DFT results

Si: the Si(001) surface with 1 B, 1 P and 3 H added, and 1 Si removed, structure 4639b2 by r2SCAN -> energy change from the start -0.24 eV
KNO2 in P21/c by r2SCAN+rVV10 -> average volume per atom 15.3 Å3/atom [experiment: KNO2 (Cm): volume 18.41 Å³/atom (diffraction)]
GaP containing 1×10¹⁴ Zn atoms/cm³ and strained by +0.6% by VASP (PBEsol) -> EB 49.1 meV, ⟨r²⟩^(1/2) 2.31 nm, carrier freeze-out temperature 68.6 K
AcGaSi (110) in No. 51 by r2SCAN -> vacuum work function 3.29 eV
Ga₂In₂As₃Sb system at a strain level of −1 percent by golden rule with model ε(q) on k·p from HSE with spin-orbit coupling, exact exchange interpolated by composition -> log10 of the direct electron-electron-hole Auger recombination coefficient -27.07 cm⁶/s, log10 of the direct Auger recombination coefficient for holes -26.70 cm⁶/s
YGaCl in No. 164 by vdW-DF3-opt2 -> average volume per atom 23.9 Å3/atom
LiMgH₃ in No. 148 by r2SCAN -> volumetric mass density 1.19 g cm⁻³, ΔE vs. competing phases 19 meV/atom, cohesive energy 2.39 eV/atom
Tl2AlTeI3 in P21 by r2SCAN -> volumetric mass density 5.38 g cm⁻³, ΔE vs. competing phases 45 meV/atom, cohesive energy 2.66 eV/atom